DFT results

| Compound | Symmetry | System | Functional | Remark | Result | expt. |
|---|---|---|---|---|---|---|
| marcasite-type RuSb2 | - | +2.4% biaxial strain in the (001) plane, other dimensions held | vdW-DF-C09 | doubtful: the gap is so narrow that the bands may be crossed or inverted | theoretical minimum direct band gap 0.513 eV | unstrained RuSb2 (orthorhombic marcasite-type, Pnnm): smallest direct gap 0.79 eV (single crystal, along c, infrared reflectivity) |
| ordered In0.5Ga0.5Se | I222, No. 23 | on the lattice of InGaTe2 | PBEsol | - | ⟨dNN⟩ 2.729 Å; mean bond length between the Se site and its 2 nearest neighbours 2.560 Å | - |
| ordered AlSe0.25S0.75 | Pm, No. 6 | - | PBEsol | - | conduction-band effective mass 0.94 m_e | - |
| AlNi | R-3m, No. 166 | +4.5% biaxial strain in the (0001) plane, other dimensions held | PET-MAD-S 1.6 (machine-learned potential) | - | strain-induced change in total energy 39.63 meV per atom; avg. in-plane stress (+ = tension) 10.21 GPa | - |